Computed values

Ir4PdAuZn6 (I4/mmm) (+2% uniaxial strain along [001]) was studied in r2SCAN, where its atomic volume equals 14 Å3/atom. Within MACE-MPA-0 (machine-learned potential), rhombohedral BSiAsN<sub>4</sub> (R3) is found to have an atomic volume of 13 Å3/atom. trigonal ordered Cs<sub>0.5</sub>Na<sub>2.5</sub>Bi (P3m1) was studied in HSE03, where its atomic volume equals 38 Å3/atom. cubic NbO (Pm-3m) was studied in PBEsol, where its atomic volume equals 12 Å3/atom. Measurements on NbO (Pm-3m) find a volume of 12.44 Å³/atom (diffraction). Ta3In (Pm-3n) was studied in LAK, where its atomic volume equals 20 Å3/atom. cubic Ca<sub>3</sub>Cd (Pm-3m) was studied in HISS, where its atomic volume equals 36 Å3/atom. Within PET-OMat-S (machine-learned potential), rhombohedral AuRhSe<sub>2</sub> (R-3m) is found to have an atomic volume of 23 Å3/atom. monoclinic InAu<sub>2</sub>Bi (Pm) (external pressure of 8 GPa) was studied in HSE06 (remark: doubtful: it relaxed to a cell whose proportions differ from the given one's by over 8%), where its atomic volume equals 21 Å3/atom. Within PBEsol, monoclinic Al<sub>2</sub>Ga<sub>2</sub>TiO<sub>8</sub> (C2/m) is found to have an atomic volume of 11 Å3/atom. Within LDA, Zr2GeS5Te (Cm) is found to have an atomic volume of 23 Å3/atom. Within HSE06, cubic MgYCo<sub>4</sub> (F-43m) (remark: doubtful) is found to have an atomic volume of 15 Å3/atom. Sr2CdSb2 (Cmc21) was studied in r2SCAN, where its atomic volume equals 34 Å3/atom. monoclinic BaSrZnAsSb (Pm) was studied in LDA, where its atomic volume equals 31 Å3/atom. Within r2SCAN+SOC, monoclinic ordered Sc<sub>3</sub>Al<sub>0.5</sub>Ga<sub>0.5</sub>Si<sub>2</sub> (C2/m) ((001) biaxial strain, ε = +1.6%) is found to have an atomic volume of 19 Å3/atom. Within PBEsol+D3, trigonal Cu<sub>2</sub>Ag (P-3m1) is found to have an atomic volume of 13 Å3/atom. RbInGeBr6 (P312) was studied in r2SCAN, where its atomic volume equals 37 Å3/atom. Within r2SCAN+SOC, LuZrGe4 (Pm) is found to have an atomic volume of 19 Å3/atom. rhombohedral LaFeO<sub>3</sub> (R-3c) ((0001) biaxial strain, ε = -2.4%) was studied in PBEsol (remark: doubtful), where its atomic volume equals 11 Å3/atom. When unstrained LaFeO3 (Pnma) is measured, the volume is 12.14 Å³/atom (275 K, diffraction). orthorhombic W<sub>2</sub>IrNi (Pmm2) (-3% uniaxial strain parallel to [100]) was studied in HSE06, where its atomic volume equals 14 Å3/atom. Within LDA, trigonal ordered ZrS<sub>0.5</sub>Se<sub>0.5</sub>Te (P3m1) is found to have an atomic volume of 25 Å3/atom. CuAu2AsTe4 (I-42m) was studied in MACE-MPA-0 (machine-learned potential), where its atomic volume equals 30 Å3/atom. Within PBEsol, orthorhombic SrPdGe<sub>3</sub> (Fmm2) is found to have an atomic volume of 20 Å3/atom. rhombohedral ordered Be<sub>2</sub>Si<sub>0.5</sub>Ge<sub>0.5</sub> (R-3m) was studied in PBEsol, where its atomic volume equals 12 Å3/atom. Within SG4, cubic Ir<sub>3</sub>In (Pm-3m) is found to have an atomic volume of 15 Å3/atom. Hf3N4 (C2/m) was studied in MACE-MPA-0 (machine-learned potential), where its atomic volume equals 13 Å3/atom. In the lab, Hf3N4 (I-43d) shows a volume of 10.75 Å³/atom (diffraction). L21 Ni<sub>2</sub>MgSb was studied in HSE06, where its atomic volume equals 14 Å3/atom. When it is measured, the volume is 13.84 Å³/atom (diffraction). hexagonal ZrS (P-62m) was studied in HSE06, where its atomic volume equals 19 Å3/atom. Experimentally, ZrS (P4/nmm) has a volume of 19.88 Å³/atom (diffraction). orthorhombic NbMnFe (Imma) was studied in r2SCAN, where its atomic volume equals 13 Å3/atom. Within LDA, orthorhombic NbNi (Pmma) is found to have an atomic volume of 13 Å3/atom. tetragonal BaFe<sub>2</sub>Si<sub>2</sub>N (I4/mmm) was studied in WC, where its atomic volume equals 15 Å3/atom. trigonal TaSnS<sub>3</sub>Se (P3m1) was studied in r2SCAN+D3(BJ), where its atomic volume equals 22 Å3/atom. Ga4AlInN2As4 (P1) was studied in HSE12, where its atomic volume equals 19 Å3/atom.